compound & symmetry & system & functional & remark & result & experiment \\
\hline
K4Ga3BC4 & Imm2 & - & PBEsol & - & mean atomic volume 16.1 Å³/atom & - \\
KICl & Cm & - & r2SCAN & - & isotropic shear modulus μ (Hill approximation) 2.67 GPa; Hill Young's modulus EH 7.28 GPa; Poisson's ratio νH in the Hill approximation 0.366; longitudinal sound velocity vl (polycrystalline) 2.157 km s⁻¹; aggregate shear-wave velocity VS 0.990 km s⁻¹ & - \\
Sc6BiSb2S3 & C2/m & - & HSE06 & - & computed band gap Eg 0.00 eV & - \\
HfNb3Ru2Zn2 & I4mm & - & PET-OMAD-S (machine-learned potential) & doubtful: the cell and its end members may not have kept one structure & mixing energy relative to Hf2RuZn and Nb2RuZn in the P4/mmm structure 35.93 meV per atom & - \\
Y6C3Se2S & C2/m & +0.5% biaxial strain in the (001) plane & mBEEF & - & computed minimum direct energy gap 0.668 eV & - \\
SrZrO3 & Imma & - & optPBE-vdW & - & mean atomic volume 14.3 Å³/atom & SrZrO3 (Pnma): volume 13.79 Å³/atom (diffraction) \\
Ga6AlAs7 & I-4m2 & - & PBEsol & - & mean atomic volume 22.7 Å³/atom & - \\
YTlSe2 & P63/mmc & -2% biaxial strain in the (0001) plane & PET-OMat-S (machine-learned potential) & - & mean atomic volume 28.8 Å³/atom & - \\